DFT results

| Formula | Symmetry | Case | Functional | Calculated energy band gap [eV] | observed |
|---|---|---|---|---|---|
| BaAg2As4 | Fddd | on the lattice of BaAg2P4 | HSE06 | 0.00 | - |
| Al1 Cu1 La1 Zn2 | Imm2, #44 | - | HSE06 | 0.00 | - |
| Bi1 Cs1 K1 Sc1 Se4 | P2/m, #10 | - | LMBJ | 2.15 | - |
| In5Al2GaN8 | Cm | - | MS0 | 0.49 | - |
| Al1 Hf4 Pd1 | I422, #97 | - | HSE06 | 0.00 | - |
| B1 In2 P1 Sb2 | I-4m2, #119 | - | r2SCAN | 0.00 | - |
| KRbNaBiF6 | F-43m | - | N12-SX | 6.48 | - |
| Ba1 N2 Si1 | I-42d, #122 | - | evGW0@r²SCAN | 3.29 | Ba1 N2 Si1 (Cmce): band gap 4.1 eV (powder, diffuse reflectance) |
| perovskite lanthanum yttriate | - | (001) biaxial strain, ε = +1.2% | PBEsol | 4.37 | - |
| Ca1 O3 | Aea2, #41 | - | HSE06 | 4.77 | - |
| As2 Na2 Sn1 | P-3m1, #164 | - | TPSS | 0.00 | - |
| Al2In2N2PAs | Pmm2 | -1% biaxial strain in the (100) plane | HSE06 | 0.00 | - |
| Cl4 Rb3 Tl1 | I4/mmm, #139 | - | HSE06 | 4.78 | - |
| H4 Lu2 S2 Sr1 | I4/mmm, #139 | under uniaxial strain of +1% in the [100] direction, other dimensions fixed | r²SCAN0 | 2.13 | - |
| Co1 Ga2 Mn3 W2 | I4mm, #107 | - | PBEsol | 0.00 | - |
| As4 Rh4 S3 Se1 | R3, #146 | - | PBEsol | 1.10 | - |
| β-YDS | - | (100) biaxial strain, ε = +1.5% | rVV10 | 4.54 | - |
| ordered W0.5Mo0.5Pt | P4/mmm, #123 | - | HSE06 | 0.00 | - |
| calcium magnesium dioxide | Pmmn, #59 | (001) biaxial strain, ε = +1.6% | r2SCAN | 4.91 | - |
| Ge1 Ta2 | I4/mcm, #140 | - | vdW-DF-C09 | 0.00 | Ge1 Ta2 (phase not stated): band gap 0 eV (a metal, no gap) |
| rock-salt lanthanum monoxide | - | (001) biaxial strain, ε = +1.5% | TM | 0.00 | unstrained LaO (NaCl type, Fm-3m): band gap 0 eV (metallic, no gap) |
| Li2 S3 Si1 | Cmc21, #36 | under 4 GPa | evGW0@PBEsol | 4.92 | - |
| AlN | F-43m | +2.4% shear strain between [001] and [110] | PBEsol | 3.08 | unstrained AlN (zincblende, F-43m): band gap 5.4 eV (0 K) |
| Ga1 In1 Mg4 N8 P2 | Pm, #6 | - | DD-RSH-CAM | 4.44 | - |
| bismuth oxyselenide | I4/mmm, #139 | (110) biaxial strain, ε = -3% | HSE06 | 1.06 | - |
| LaLuP2 | P4/mmm | - | mBEEF | 0.00 | - |
| Ba3 Cu2 O5 S2 Sc2 | I4/mmm, #139 | uniaxially strained by -2.25% along [001] | r²SCAN+D3(BJ)-ATM | 1.96 | unstrained Ba3 Cu2 O5 S2 Sc2 (I4/mmm): band gap 3.24 eV (powder, diffuse reflectance) |
| C3 Mo2 Ta1 | P-6m2, #187 | - | HSE06 | 0.00 | - |
| wurtzite beryllium monoxide | P63mc, #186 | +2% biaxial strain parallel to (10-10), zero out-of-plane strain | PBEsol+D3 | 7.06 | unstrained BeO (P63mc): band gap 10.4 eV |
| magnesium monoxide | Fm-3m, #225 | under uniaxial strain of +2.25% in the [111] direction, other dimensions fixed | HSE06 | 6.32 | unstrained MgO (rocksalt, Fm-3m): band gap 7.5 eV (approximate value) |
| InAsO4 | Cmmm | - | HSE06 | 2.07 | - |
| BiSbS2Te | Cm | - | HSE06+D3(BJ) | 0.76 | - |